Calculated properties

α-GaPO$_{4}$ in P3$_{1}$21, no. 152, biaxial ε$_{∥}$ = +1.5%, (0001) plane
functional: PBE
volume: 13.9 Å³ per atom
observed: unstrained GaPO4 (P3121): volume 12.74 Å³/atom (293 K, diffraction)

GeTiCSn in Pmm2, no. 25
functional: MACE-MPA-0 (machine-learned potential)
remark: doubtful: it relaxed to a cell whose proportions differ from the given one's by over 8%
volume: 19.6 Å³ per atom

ZB GaAs
functional: RPBE+D3
volume: 23.4 Å³ per atom
observed: volume 22.59 Å³/atom (diffraction)

ScTaAl$_{2}$As$_{2}$ in F222, no. 22
functional: PBEsol
volume: 16.7 Å³ per atom

Ti$_{2}$V$_{2}$CN in C2/m, no. 12
functional: GFN1-xTB (tight binding)
volume: 11.1 Å³ per atom

Sr$_{2}$HfZrO$_{6}$ in Amm2, no. 38
functional: SevenNet-0 (machine-learned potential)
volume: 14.5 Å³ per atom

NbWO$_{4}$ in I$\bar{4}$m2, no. 119
functional: PBE
volume: 11.5 Å³ per atom

Li6AsO5Cl in F-43m, +2.25% biaxial strain in the (001) plane
functional: rSCAN
volume: 11.7 Å³ per atom

Ga$_{4}$AlAs$_{5}$ in Cm, no. 8, uniaxial [010] strain of +1%
functional: GFN1-xTB (tight binding)
volume: 23.7 Å³ per atom

ZrSbH$_{3}$ in Cmcm, no. 63
functional: PBE
volume: 12.1 Å³ per atom

SiGe in P$\bar{6}$m2, no. 187, biaxial ε$_{∥}$ = +1.6%, (0001) plane
functional: GFN1-xTB (tight binding)
volume: 23.7 Å³ per atom

HfZrN in Cmmm, no. 65, biaxial ε$_{∥}$ = -1.2%, (100) plane
functional: SevenNet-l3i5 (machine-learned potential)
volume: 15.7 Å³ per atom

alpha-NaVO$_{3}$, biaxial ε$_{∥}$ = +2%, (001) plane
functional: PBE
volume: 15.3 Å³ per atom
observed: unstrained NaVO3 (Cc): volume 13.74 Å³/atom (diffraction)

Cd$_{3}$F$_{2}$Br$_{4}$ in I4/mmm, no. 139, at a pressure of 3 GPa
functional: PET-OMat-S (machine-learned potential)
volume: 28.8 Å³ per atom

AlB$_{2}$P$_{3}$ in Cmcm, no. 63, at a pressure of 1 GPa
functional: rev-vdW-DF2
volume: 17.3 Å³ per atom

Sb3Al3N2As4 in P3m1
functional: MACE-MPA-0 (machine-learned potential)
volume: 23.0 Å³ per atom

Ba$_{2}$CuSe$_{3}$ in P$\bar{6}$, no. 174
functional: PET-MAD-S 1.6 (machine-learned potential)
volume: 39.3 Å³ per atom

CoAgCu in Imm2, no. 44, at a pressure of 3 GPa
functional: PET-OMat-S (machine-learned potential)
volume: 13.3 Å³ per atom

InGa$_{2}$P$_{3}$ in Imm2, no. 44
functional: MACE-MPA-0 (machine-learned potential)
volume: 22.8 Å³ per atom

TaNiSi in F-43m
functional: optB88-vdW
volume: 15.2 Å³ per atom

GdCoNi₄ in Cmmm
functional: PBEsol
volume: 13.2 Å³ per atom

RuPdIr$_{2}$Si$_{8}$ in P2/m, no. 10, at a pressure of 2.5 GPa
functional: PBE
volume: 15.4 Å³ per atom

Ca$_{3}$ZnF$_{8}$ in Cmmm, no. 65, biaxial ε$_{∥}$ = -1.2%, (100) plane
functional: MACE-MPA-0 (machine-learned potential)
volume: 15.1 Å³ per atom

NaAuZnO$_{2}$ in I4mm, no. 107, at a pressure of 7.5 GPa
functional: PBEsol
volume: 12.9 Å³ per atom

In4Al2PSb5 in P3m1
functional: PBEsol
volume: 31.1 Å³ per atom

Ti in Im-3m
functional: PBE
volume: 17.1 Å³ per atom
observed: volume 17.68 Å³/atom (298 K, diffraction)

GaAlAs2 in P3m1, at 2 GPa
functional: GFN1-xTB (tight binding)
volume: 22.1 Å³ per atom

Cd$_{5}$SSe$_{2}$Te$_{2}$ in R3m, no. 160
functional: PBE
volume: 31.5 Å³ per atom

anatase-type ZrO$_{2}$ in I4$_{1}$/amd, no. 141
functional: r2SCAN
volume: 14.4 Å³ per atom
observed: ZrO2 (P21/c): volume 11.73 Å³/atom (298 K, diffraction)

MnFe$_{4}$B$_{2}$P in I4/mcm, no. 140, biaxial ε$_{∥}$ = -3%, (100) plane
functional: PBEsol
volume: 9.0 Å³ per atom

GaTiO3 in Pm-3m
functional: PBE
volume: 11.6 Å³ per atom

CSi$_{7}$ in R3m, no. 160
functional: PET-OMat-S (machine-learned potential)
volume: 17.8 Å³ per atom